Calculations on Bi2FeNiO6 in R3 with SevenNet-l3i5 (machine-learned potential) (remark: without LO-TO splitting) yield a highest zone-center phonon frequency of 466 cm⁻¹.
Calculations on CaTaNb2O6 in Amm2 (in the unit cell of SrTaNb2O6) with PBE yield a density of states within about 0.2 eV of the Fermi level of 0.289 states/eV per atom.
With r2SCAN, we obtain for InSbSeTe2 in Imm2 a density of states within about 0.2 eV of the Fermi level of 0.427 states/eV per atom.
With PET-MAD-S 1.6 (machine-learned potential), we obtain for SnSi6C7 in R3m an elastic constant C44 of 128.0 GPa, a Poisson's ratio (Hill average) of 0.190, a Vickers hardness (empirical estimate) of 23.20 GPa, a longitudinal speed of sound in a polycrystal of 10.09 km/s, a transverse speed of sound in a polycrystal of 6.240 km/s and an elastic Debye temperature of 916.8 K.
With HSE06@PBE, we obtain for AlGaO3 in R3c a theoretical band gap of 5.7 eV. Measurements on AlGaO3 (alloy, R-3c) find a band gap of 6.45 eV (film, XPS energy-loss onset).
Calculations on a sheet of Bi2BrICl4 with RPBE (remark: doubtful) yield an ionization potential of 7.3 eV.
With PET-MAD-S 1.6 (machine-learned potential), we obtain for NaLiTa2O4 in P-3m1 a shear modulus (Hill average) of 106.6 GPa, a Young's modulus (Hill average) of 257.0 GPa, an elastic constant C11 of 379.2 GPa, an elastic constant C12 of 85.42 GPa, an elastic constant C13 of 41.07 GPa and an elastic constant C33 of 253.2 GPa.
With PBE, we obtain for IrPt2TiSi4 in Pm (in the unit cell of IrPt2NiSi4) a mean distance to the nearest neighbour of 2.418 Å and a mean distance from the Ti site to its 10 nearest neighbours of 2.649 Å.
Calculations on Ca2MoFeSi2 in P-4m2 (at 6 GPa) with PBEsol yield a lattice constant a of 3.849 Å, a lattice constant c of 7.314 Å, a density of 4.415 g/cm³, a mean distance to the nearest neighbour of 2.608 Å, a shortest distance from Ca to its first shell of neighbours of 2.897 Å and a longest distance from Ca to its first shell of neighbours of 3.178 Å.
Calculations on CuPtNiAl3 in Amm2 with r2SCAN yield a density of states within about 0.2 eV of the Fermi level of 0.202 states/eV per atom.
Calculations on Co2PtNi2 in R3m (-1.2% isotropic strain within the (0001) plane) with EAM (force field) yield an energy relative to the unstrained cell of 3.527 meV/atom and a mean in-plane stress, positive in tension of -4.138 GPa.
With LDA, we obtain for CsYO2 in P4mm (in the unit cell of CsLaO2) a mean distance to the nearest neighbour of 2.370 Å and a mean distance from the Y site to its 4 nearest neighbours of 2.211 Å.
With PBEsol, we obtain for ScAl7N8 in Cm a formation energy of -1.5 eV per atom.
Calculations on Nb2WCN2 in Pm with SCAN (remark: doubtful: it includes the strain energy of another functional's geometry) yield a formation energy of -0.7 eV per atom.
Calculations on beta-Si3N4 in P63/m with non-SCC DFTB (tight binding) yield a volume of 10 Å³ per atom. In the lab, it shows a volume of 10.39 Å³/atom (150 K, diffraction).
With GFN1-xTB (tight binding), we obtain for an ultrathin sheet of WMo2S6 (+2.4% equibiaxial in-plane strain) a mean electron effective mass of 0.46 electron masses.
With PBEsol, we obtain for TaNbTiN3 in P-6m2 (+1% axial strain in the [11-20] direction) a density of states within about 0.4 eV of the Fermi level of 0.364 states/eV per atom.
Calculations on Ni2Cu3 in C2/m (-1% biaxial strain in the (001) plane) with EAM (force field) yield an energy relative to the unstrained cell of 1.637 meV/atom and a mean in-plane stress, positive in tension of -2.303 GPa.
Calculations on Re2HgGa in P4/mmm with PET-OMat-S (machine-learned potential) yield an elastic constant C44 of 51.19 GPa, a Poisson's ratio (Hill average) of 0.185, a longitudinal speed of sound in a polycrystal of 2.321 km/s, a transverse speed of sound in a polycrystal of 1.442 km/s and an elastic Debye temperature of 185.8 K.
Calculations on La2ScAlO6 in C2/m with r2SCAN yield a hole mass (harmonic mean over directions) of 1.456 m_e.
With MS2, we obtain for Sn2GeTe3 in P-3m1 (+2% isotropic strain within the (0001) plane) a mean in-plane stress, positive in tension of 0.695 GPa.
With HSE06@PBE, we obtain for liberite (Li2BeSiO4) a theoretical smallest direct gap of 8.243 eV.
Calculations on an ultrathin sheet of Sn3S4Se2 with PBE+D3(BJ) yield a theoretical band gap of 1.0 eV.
With r2SCAN, we obtain for WSTe in P-6m2 (remark: doubtful: it includes the strain energy of another functional's geometry) a formation energy of -0.4 eV per atom.
Calculations on K3Cl2Br in Immm with PBE (remark: without LO-TO splitting) yield a highest zone-center phonon frequency of 135 cm⁻¹.
With MACE-MPA-0 (machine-learned potential), we obtain for Os6Al2C in P4/mmm a shear modulus (Hill average) of 69.60 GPa, a Young's modulus (Hill average) of 193.0 GPa, an elastic constant C11 of 399.0 GPa, an elastic constant C12 of 204.7 GPa, an elastic constant C13 of 259.1 GPa and an elastic constant C33 of 315.6 GPa.
Calculations on Ba2AlTaSe6 in P4/mmm with PBE yield a density of 5.906 g/cm³, a mean distance to the nearest neighbour of 2.735 Å, a lattice constant a of 5.104 Å, a lattice constant c of 10.32 Å and a mean distance from the Ta site to its 6 nearest neighbours of 2.553 Å.
With HSE06@PBE, we obtain for SiGeC14 in Imm2 a theoretical smallest direct gap of 2.537 eV.
Calculations on Hf2TiSnO8 in P-42m with PBE yield a density of 8.205 g/cm³, a mean distance to the nearest neighbour of 1.984 Å, a lattice constant a of 5.140 Å, a lattice constant c of 4.991 Å and a mean distance from the Sn site to its 8 nearest neighbours of 2.264 Å.
With PBE+D3(BJ), we obtain for SbTe in Fm-3m (starting from the halite prototype) a density of 6.828 g/cm³, a mean distance to the nearest neighbour of 3.118 Å, a lattice constant a of 6.237 Å and a shortest distance from Sb to another atom of 3.118 Å.
With PBE, we obtain for Ge5SiN8 in I-4 a shear modulus (Hill average) of 106.3 GPa, a Young's modulus (Hill average) of 269.3 GPa, an elastic constant C11 of 273.6 GPa, an elastic constant C12 of 151.3 GPa and an elastic constant C13 of 150.8 GPa.
With PBEsol, we obtain for In2GaAlSb4 in R3m a density of 5.314 g/cm³, a mean distance to the nearest neighbour of 2.712 Å, a lattice constant a of 4.479 Å, a lattice constant c of 43.88 Å and a mean distance from the Sb site to its 4 nearest neighbours of 2.744 Å.